Simulation summary

Sc5AlGaN7 (R3m) by r2SCAN => V/N 10.7 A^3/atom
Co2NiAl (Fm-3m), +1.6% axial strain along [111] at fixed cross-section by SCAN => density of electronic states g(E) within roughly 0.2 eV on either side of the Fermi level 0.388 states/eV per atom, mean Fermi velocity ⟨vF⟩ 4.409 10⁵ m/s, spin polarization ratio near the Fermi energy 1.75 %, largest local magnetic moment (spin contribution) 1.259 Bohr magnetons, ΔE vs. the undeformed cell 3.247 meV atom⁻¹, uniaxial stress (+ tensile, − compressive) 7.043 GPa
Li2AgTaSeS3 (Cc) by PBEsol => D_calc 3.797 g/cm^3, ⟨dNN⟩ 2.312 Å, a 12.06 Å, cell length b 11.20 Å, c 6.318 Å, conventional unit-cell parameter β 101.7 °
NbSi (F-43m) by MACE-MPA-0 (machine-learned potential) => V/N 24.3 A^3/atom
CrFe5Cu2 (I4/mmm) by PBEsol (remark: doubtful) => elastic stiffness c13 157.4 GPa, elastic stiffness c33 271.9 GPa, elastic stiffness c44 147.8 GPa, largest local magnetic moment (spin contribution) 1.878 Bohr magnetons, ν (Hill average) 0.284, longitudinal sound velocity vl (polycrystalline) 6.205 km s⁻¹
InGaP2 (P3m1), (0001) biaxial strain, ε = -1.5% by PBEsol => electron effective mass m* 0.09 mₑ [experiment: InGaP2 (alloy, F-43m): electron mass = 0.092 m_e (film, optically detected cyclotron resonance)]
Ba2ZnAsSb (Cmc21) by HSE06 => D_calc 5.149 g/cm^3, ⟨dNN⟩ 2.852 Å, a 4.567 Å, cell length b 19.67 Å, c 7.708 Å, avg. 1NN shell distance (Ba site) 3.659 Å
Li3BrI2 (Imm2) by PBEsol (remark: without LO-TO splitting) => highest Γ-point phonon frequency 339 cm-1
Ta2NbWCo8 (P-4m2) by MS2 => reflectivity R(λ = 589 nm) 62.80 %, n(589 nm) 2.820, optical constant k at λ = 589 nm 3.966, n(193 nm) 1.220, optical constant k at λ = 193 nm 2.503
TiFe4Ir (F-43m), -1.2% [001] uniaxial strain by r2SCAN (remark: doubtful) => V/N 12.8 A^3/atom
Cs4Pb4I3Cl9 (Pm), (100) biaxial strain, ε = +3% by LDA => calculated lowest direct bandgap 2.444 eV
calcium ferrite-type CaAl2O4 (Pnma), at 16 GPa by EV93 => electron effective mass m* 0.88 mₑ
Rb2AsGeH (P21/m) by PET-MAD-S 1.6 (machine-learned potential) => incompressibility 22 GPa
RaMnSeO6 (P312), pressurized to 6 GPa by HSE12s => largest local magnetic moment (spin contribution) 3.021 Bohr magnetons
Ir2Sn2SeS (Pc), (010) biaxial strain, ε = +2.4% by r²SCAN+rVV10+SOC => calculated lowest direct bandgap 0.657 eV
BaMn2O8 (P-3m1) by DD-RSH-CAM => calculated lowest direct bandgap 4.908 eV
LiBa2CuP2 (P-6m2) by PBE0-1/3 => calculated E_gap 2.24 eV
RhCo2Ni8 (C2/m), -1.6% biaxial strain in the (010) plane by r2SCAN => magnetization M 0.93 μB/atom
Al3Te2Se2 (C2/m), +1.5% biaxial strain in the (100) plane by r²SCAN+rVV10 => density of electronic states g(E) within roughly 0.2 eV on either side of the Fermi level 0.221 states/eV per atom
Ga2Al3BAs6 (Cm), +1.2% biaxial strain in the (010) plane by GFN1-xTB (tight binding) => V/N 21.2 A^3/atom
MgAgInSe2S (P1), P1 ordering, 56% unlike pairs by HSE12s (remark: doubtful: it includes the strain energy of another functional's geometry) => ΔE relative to the Cm configuration -13.69 meV atom⁻¹
famatinite-type In3GaAs4 (I-42m) by PBEsol => incompressibility 59 GPa
Ag2HfWO6 (R3) by HSE06 (remark: doubtful: two programs disagree under PBEsol) => median of the optical transition energies 8.802 eV
Zr3MnAl3Si2 (P-62m) by r2SCAN => elastic stiffness c33 247.6 GPa, elastic stiffness c44 122.4 GPa, ν (Hill average) 0.226, longitudinal sound velocity vl (polycrystalline) 7.067 km s⁻¹, isotropic aggregate VS 4.208 km s⁻¹, Debye temperature ΘD from the average sound velocity 543.3 K